Calculated properties

| crystal | space group | case | method | remark | result | measured |
|---|---|---|---|---|---|---|
| intermetallic HfVGa | P4/nmm, no. 129 | - | DFT-r2SCAN | - | resistivity times mean free path, ρλ (along c) 20.51 10⁻¹⁶ Ω m² | - |
| intermetallic LiZrPdIn | F-43m, no. 216 | - | SCAN | - | calculated band gap 0.73 eV | - |
| Al4P3Bi | R3m, no. 160 | - | optB88-vdW | - | energy of formation -0.47 eV per atom | - |
| AgCuAl2O4 | P-6m2 | - | TASK | doubtful | hole mass (harmonic mean over directions) 6.984 m_e | - |
| La6Zn3Cd | Amm2 | - | DFT-PBEsol | - | density of states within about 0.4 eV of the Fermi level 1.039 states/eV per atom; shear modulus (Hill average) 21.12 GPa; Young's modulus (Hill average) 52.05 GPa; highest zone-centre vibration of the computed cell 141.8 cm⁻¹; energy of mixing from La3Zn2 and La3Cd2 in the I4/mmm structure 9.101 meV/atom; Poisson's ratio (Hill average) 0.232 | - |
| Mg2Hg4STe5 | P3m1, no. 156 | - | r²SCAN+rVV10+SOC | - | volume 32.3 Å³ per atom | - |
| magnesium zinc oxide (MgZnO2) | R-3m, no. 166 | +3.6% shear strain between [0001] and [11-20] | RS-DDH | - | calculated band gap 5.12 eV | MgZnO2 (alloy, P63mc): band gap 4.5 eV (film) |
| NaLi2Lu3S6 | C2/m | - | PET-OMat-S (machine-learned potential) | - | volume 20.4 Å³ per atom | - |
| strontium magnesium phosphide (SrMg2P2) | P-3m1, no. 164 | - | DFT-HSE06 | - | calculated smallest direct gap 2.995 eV | - |
| Cd3ZnSe3Te | Cm | at 1.5 GPa | Stillinger-Weber (force field) | - | volume 27.1 Å³ per atom | - |
| intermetallic MoFe2Al | Fm-3m, no. 225 | - | PBEsol+DMFT | not the ground state | largest lasting moment of a d shell in the paramagnet 0.759 μB; largest instantaneous moment of a d shell 1.876 μB; mass enhancement of the quasiparticles 2.149 | - |
| lithium mercury bromide (LiHgBr3) | C2/m, no. 12 | - | rVV10 | without LO-TO splitting | top optical phonon 271 cm⁻¹ | - |